First-principles data

Compound  Symmetry  Case  Functional  Result  experimental value
Cs3Mo2I9  R3m  -  r2SCAN+rVV10  calculated E<sub>g</sub> 2.06 eV  -
Pt<sub>8</sub>In<sub>2</sub>Al  P4/mmm  -  r2SCAN meta-GGA  calculated density 16.90 g/cc; E<sub>coh</sub> 5.40 eV/atom; DOS at E<sub>F</sub> 0.78 per eV per atom  -
BaHfSe<sub>3</sub>  Cmc2<sub>1</sub>  -  r2SCAN+rVV10  calculated density 6.56 g/cc; E<sub>compound</sub> − E<sub>competing</sub> phases 61 meV/atom; E<sub>coh</sub> 5.29 eV/atom; DOS at E<sub>F</sub> 0.01 per eV per atom  -
P<sub>4</sub>Se<sub>5</sub>S  Cm  -  vdW-DF3-opt2  formation energy per atom -0.01 eV/atom  -
Co2TeO6  Pc  -  r2SCAN+U  formation energy per atom -1.08 eV/atom  -
Cu<sub>2</sub>AlBS<sub>4</sub>  Pc  -  r2SCAN meta-GGA  atomic volume 16.2 Å³/atom  -
FeO(OH)  Imm2  -  r2SCAN meta-GGA  largest atomic magnetic moment 3.53 Bohr magnetons; net magnetization 0.00 T; E(lowest non-FM order) − E(FM) -373 meV per magnetic atom  FeO(OH) (Pnma): ordered moment 3.64 μB (for Fe, 64.8 K, neutron powder diffraction); FeO(OH) (goethite, Pnma): saturation magnetisation 0.0025 T (weak parasitic ferromagnetism, approximate)
CuPt<sub>3</sub>O<sub>4</sub>  Pm-3n  -  r2SCAN meta-GGA  calculated density 12.82 g/cc; E<sub>compound</sub> − E<sub>competing</sub> phases 145 meV/atom; E<sub>coh</sub> 4.48 eV/atom; DOS at E<sub>F</sub> 0.44 per eV per atom  -
stannite CuZn<sub>2</sub>InS<sub>4</sub>  -  -  HSE06 hybrid DFT  formation energy per atom -0.80 eV/atom  -
VSiO3  R-3  transition: Néel  r2SCAN fit to orders, mean field  mean-field T_N from exchange constants fitted to magnetic orderings 1980 K  -
Ni<sub>2</sub>BeSi  Fm-3m  -  GGA-PBE  net magnetic moment μ 0.00 Bohr magnetons per atom  -
Ca<sub>3</sub>AgRuO<sub>6</sub>  R-3c  -  HSE06 hybrid DFT  Heyd–Scuseria–Ernzerhof (HSE06) energy gap E<sub>g</sub> 2.28 eV  -
BiRuSe  P2<sub>1</sub>/c  -  r2SCAN+rVV10  atomic volume 20.9 Å³/atom  -
MgCuAs  P4mm  -  r2SCAN meta-GGA  formation energy per atom -0.34 eV/atom  -
NaGaO<sub>2</sub>  Pna2<sub>1</sub>  -  r2SCANh  atomic volume 13.0 Å³/atom  volume 13.12 Å³/atom (diffraction)
Pb<sub>3</sub>Br<sub>2</sub>F<sub>4</sub>  I4/mmm  -  r2SCAN meta-GGA  shear modulus G 19 GPa; Young's modulus 49 GPa  -